DFT results

## GaAgMg2Te4 (I-42m)
r²SCAN results
lowest ω_opt(Γ) (< 0 if imaginary): 40.11 cm⁻¹

## 2H-SiC (P63mc), +6.75% shear strain between [11-20] and [1-100]
r²SCAN results
lowest ω_opt(Γ) (< 0 if imaginary): 265.7 cm⁻¹
relative permittivity εr (electronic contribution, averaged over directions): 6.637
orientationally averaged refractive index in the long-wavelength limit: 2.576
measured: unstrained SiC (2H, P63mc): refractive index = 2.6686 (at 500 nm); unstrained SiC (P63mc): electronic permittivity = 6.84 (along c, long-wavelength limit of Cauchy fit to measured indices)

## ordered Cd0.6Hg0.4Se0.6Te0.4 (Cm)
PET-OMat-S (machine-learned potential) results
lowest ω_opt(Γ) (< 0 if imaginary): 20.41 cm⁻¹

## ZnPbSrO2ICl (Cm)
r²SCAN results
lowest ω_opt(Γ) (< 0 if imaginary): 54.65 cm⁻¹

## ordered In0.5Ga0.5Sb0.75As0.25 (P3m1), -1.5% biaxial strain in the (0001) plane
PET-MAD-S 1.6 (machine-learned potential) results
lowest ω_opt(Γ) (< 0 if imaginary): 30.51 cm⁻¹

## CuLa4Mg (P4/mmm)
PBEsol results
lowest ω_opt(Γ) (< 0 if imaginary): 41.13 cm⁻¹

## Pd2VHfSi4 (P4/mmm)
r²SCAN results
lowest ω_opt(Γ) (< 0 if imaginary): 54.99 cm⁻¹

## BaHBrCl (Pm), at 1 GPa
PBEsol results
lowest ω_opt(Γ) (< 0 if imaginary): 47.08 cm⁻¹

## Ga4Pb3CaO10 (P1)
SevenNet-0 (machine-learned potential) results
lowest ω_opt(Γ) (< 0 if imaginary): 27.48 cm⁻¹

## SnGeSi4 (P3m1), -0.8% uniaxial strain along [0001]
PBEsol results
lowest ω_opt(Γ) (< 0 if imaginary): 38.45 cm⁻¹

## Mn2OSe (P3m1), at 1 GPa
MACE-MPA-0 (machine-learned potential) results
lowest ω_opt(Γ) (< 0 if imaginary): 54.79 cm⁻¹

## Hg2Mg2Ca (I4/mmm), on the lattice of CaMg2Au2
PET-MAD-S 1.6 (machine-learned potential) results
lowest ω_opt(Γ) (< 0 if imaginary): 58.65 cm⁻¹